First-principles data

Ni1 Pd1 (Pm-3m, no. 221) by LDA (remark: doubtful: the k-mesh, or the interpolation on it, may be too coarse) -> formation enthalpy 0.1 eV/atom
Br2 Cl2 Hg1 Mg1 (Cm, no. 8) by PBE+D3(BJ) -> CBM effective mass 0.42 m₀
Al1 Ga4 In1 P6 (Cm, no. 8), +1.5% (100) biaxial strain by GFN1-xTB (tight binding) -> energy relative to the unstrained structure 4.337 meV per atom, average of the two in-plane principal stresses (tension taken as positive) 2.013 GPa
chalcopyrite LISe by PBEsol -> volumetric mass density 4.504 g/cm^3, average nearest-neighbour interatomic distance 2.543 Å, cell length a 5.944 Å, mean distance between the lithium site and the 4 closest atoms 2.526 Å [lab value: a = 5.807, c = 11.81 Å (powder); LiInSe2 (orthorhombic, Pna21): density 4.47 g/cm³]
Ga4AlSb5 (I-4m2) by PBE -> mean atomic volume 30 Å³ per atom
Bi1 Li2 S4 Y1 (C2/m, no. 12) by SevenNet-l3i5+D3(BJ) (machine-learned potential) -> formation enthalpy -1.4 eV/atom
Ag1 Cu5 Sb2 (Amm2, no. 38) by PBEsol (remark: doubtful: it relaxed to a cell whose proportions differ from the given one's by over 8%) -> electronic density of states near the Fermi level (within about 0.2 eV) 0.251 states/eV per atom
ordered WGe0.2Si1.8 (Imm2, no. 44), under uniaxial strain of -1.2% in the [010] direction by PBEsol -> mean atomic volume 13 Å³ per atom
Bi1 Ca4 O1 P1 (I4mm, no. 107), -0.5% (100) biaxial strain by PBE -> theoretical band-gap energy 1.0 eV
Au4 In3 Sn1 (Pmm2, no. 25), +3% (010) biaxial strain by PBE (remark: doubtful: the k-mesh, or the interpolation on it, may be too coarse) -> electronic density of states near the Fermi level (within about 0.2 eV) 0.330 states/eV per atom
Co1 Ir1 Nb2 (P4/mmm, no. 123) by MACE-MPA-0 (machine-learned potential) -> single-crystal elastic constant C44 67.19 GPa, highest phonon frequency at q = 0 for the cell used in the calculation 230.4 1/cm, Poisson's ratio (Hill) 0.362, longitudinal wave speed cL in a polycrystal 5.168 km/s, S-wave velocity of the polycrystalline material 2.404 km/s, elastic-constant Debye temperature TD 324.4 K
LiInO2 (P63/mmc) by MACE-MPA-0 (machine-learned potential) (remark: without LO-TO splitting) -> highest Γ-point phonon frequency 835 1/cm